Computed values

Crystal & Symmetry & Case & Method & Result & measured \\
\hline
K$_{5}$AgO$_{2}$Se & P4/mmm & - & hybrid DFT (HSE06) & mass density 2.667 g/cm3; mean nearest-neighbour distance 2.531 Å; lattice constant a 5.276 Å; cell length c 9.268 Å; average Se-site bond length (12 nearest neighbors) 3.560 Å & - \\
CdCrF$_{6}$ & R-3 & - & DFT (PBEsol) & mass density 4.244 g/cm3; mean nearest-neighbour distance 1.874 Å; lattice constant a 5.188 Å; cell length c 14.02 Å; average Cr-site bond length (6 nearest neighbors) 1.824 Å & a = 5.14, c = 14.075 Å (diffraction) \\
A15 Cr3Rh & Pm-3n & +1% biaxial strain in the (001) plane & DFT (r2SCAN) & mass density 8.760 g/cm3; mean nearest-neighbour distance 2.356 Å; minimum distance from Rh to its nearest neighbors 2.565 Å; first-shell Rh bond distance (max.) 2.587 Å; perpendicular strain ε$_{⊥}$ along the (001) normal -0.706 % & - \\
Sr$_{2}$CdPd$_{4}$Sb$_{3}$ & P-4m2 & - & DFT (r2SCAN) & mass density 7.743 g/cm3; mean nearest-neighbour distance 2.823 Å; lattice constant a 4.641 Å; cell length c 10.74 Å; average Cd-site bond length (4 nearest neighbors) 2.705 Å & - \\
YZnGa & Imm2 & - & DFT (PBEsol) & mass density 6.419 g/cm3; mean nearest-neighbour distance 2.690 Å; lattice constant a 4.356 Å; cell length b 7.085 Å; cell length c 7.511 Å; shortest distance between gallium and a neighbouring atom 2.527 Å & - \\
tungsten dioxide & Fm-3m & - & DFT (PBEsol) & mass density 12.22 g/cm3; mean nearest-neighbour distance 2.119 Å; lattice constant a 4.895 Å; shortest distance between tungsten and a neighbouring atom 2.119 Å & WO2 (P21/c): density 11.05 g/cm³ \\
VCr5RhNi & Pmm2 & - & DFT (PBEsol) & mass density 8.389 g/cm3; mean nearest-neighbour distance 2.266 Å; lattice constant a 4.534 Å; cell length b 4.539 Å; cell length c 4.545 Å; average Cr-site bond length (14 nearest neighbors) 2.638 Å & - \\
silver zinc tin sulfide & P-42c & - & DFT (r2SCAN) & mass density 4.779 g/cm3; mean nearest-neighbour distance 2.411 Å; lattice constant a 5.803 Å; cell length c 10.90 Å; average Ag-site bond length (4 nearest neighbors) 2.541 Å & Ag2ZnSnS4 (pirquitasite, I-4): density 4.822 g/cm³ (calculated from X-ray cell, X-ray diffraction) \\
ordered YSc$_{0.5}$In$_{0.5}$N$_{2}$ & Pmm2 & - & hybrid DFT (HSE06) & mass density 6.176 g/cm3; mean nearest-neighbour distance 2.323 Å & - \\
Hf$_{2}$TiSiO$_{8}$ & P2/m & - & DFT (r2SCAN) & mass density 7.217 g/cm3; mean nearest-neighbour distance 1.911 Å; lattice constant a 4.602 Å; cell length b 3.035 Å; cell length c 9.243 Å; lattice angle β of the conventional cell 91.36 ° & - \\
NaInSnF$_{6}$ & P312 & - & DFT (PBEsol) & mass density 3.828 g/cm3; mean nearest-neighbour distance 2.106 Å; lattice constant a 5.832 Å; cell length c 5.456 Å; average Sn-site bond length (6 nearest neighbors) 1.988 Å & - \\
NaSrTiBiO6 & F-43m & - & DFT (r2SCAN) & mass density 5.959 g/cm3; mean nearest-neighbour distance 2.136 Å; lattice constant a 8.024 Å; average Ti-site bond length (6 nearest neighbors) 1.945 Å & - \\